First-principles data

When orthorhombic La3Cu (space group Imm2, orthorhombic) is calculated with WC (remark: doubtful: it includes the strain energy of another functional's geometry), the enthalpy of formation is 0.0 eV atom⁻¹.
We ran DFT-r2SCAN on the (010) facet of orthorhombic Cd2STe (space group Pmc2_1, orthorhombic) (film thickness 22.5 Å) and found that its ionization potential is 5.5 eV.
We ran DFT-r2SCAN on orthorhombic Fe5Pt2Ni (space group Pbam, orthorhombic) and found that its density of states N(E) averaged over approximately EF ± 0.4 eV is 0.681 states/eV per atom, its spin polarization near the Fermi level is -62.91 % and its largest atomic spin magnetic moment is 3.114 Bohr magnetons.
When a neutral native oxygen interstitial (O(i)) in rhombohedral RaB2PbO6 (space group R-3, rhombohedral) (calculated in a cell of 40 atoms) is calculated with DFT-r2SCAN, the cell spin magnetic moment is 2 Bohr magnetons and the largest atomic spin magnetic moment is 0.783 Bohr magnetons.
We ran DFT-HSE06 on a neutral Nb-on-Ga antisite in NbZn2Ga (space group P4/mmm) (32-atom cell, from the pure elements) (remark: doubtful: it includes the strain energy of another functional's geometry) and found that its E_f is 1.9 eV.
When the (11-20) surface of LiCeCu2P2 (space group P-3m1) (7.9 Å film) is calculated with optPBE-vdW (remark: doubtful: it includes the strain energy of another functional's geometry), the γ_surf is 1.2 J/m^2.
When the (11-20) surface of TiSi2C3 (space group P3m1) (7.8 Å film) is calculated with DFT-HSE06, the ionization potential is 5.0 eV.
We ran BEEF-vdW on Mg4IrRh3 (space group R-3m) (remark: doubtful: it includes the strain energy of another functional's geometry) and found that its enthalpy of formation is -0.4 eV atom⁻¹.
We ran DFT-r2SCAN on the (110) facet of monoclinic Nb8V2Mo (space group C2/m, monoclinic) (film thickness 8.7 Å) and found that its mean nearest-neighbor separation is 2.641 Å, its slab thickness between the outermost nuclei is 7.790 Å and its minimum interatomic distance is 2.540 Å.
We ran rVV10 on monoclinic BaHfP2O8 (space group C2/m, monoclinic) and found that its computed largest energy gap near the Fermi level is 4.865 eV and its computed gap between the highest occupied and lowest unoccupied levels is 4.865 eV.
When the (100) facet of monoclinic Hf2TiN3 (space group P2_1/m, monoclinic) (film thickness 16.2 Å) is calculated with DFT-PBEsol, the density of states N(E) averaged over approximately EF ± 0.2 eV is 0.414 states/eV per atom.
When neutral antisite titanium on the tantalum sublattice (Ti(Ta)) (site 1 of 2) in tetragonal Ti3Ta2Ru4Co (space group P4mm, tetragonal) (calculated in a cell of 40 atoms) is calculated with DFT-r2SCAN, the density of states N(E) averaged over approximately EF ± 0.4 eV is 0.818 states/eV per atom.
When orthorhombic Ti4Si2CdSb5 (space group Amm2, orthorhombic) (intermediate pair) is calculated with HSE03+SOC, the density of states N(E) averaged over approximately EF ± 0.4 eV is 0.465 states/eV per atom.
When CuAgBiO4 (space group P-1) is calculated with DFT-HSE06, the net magnetic moment μ is 0.1 μ_B/atom.
When VW (space group Pm-3m) is calculated with DFT-r2SCAN, the a-axis lattice constant is 3.066 Å.
In the lab, P (Cmce) shows a = 3.313, b = 4.374, c = 10.47 Å (orthorhombic black phosphorus, on the paper's own axes). We ran r2SCAN+D3(BJ) on black P (space group Cmce) and found that its a-axis lattice constant is 3.288 Å, its lattice constant b is 10.60 Å and its c-axis lattice parameter is 4.441 Å.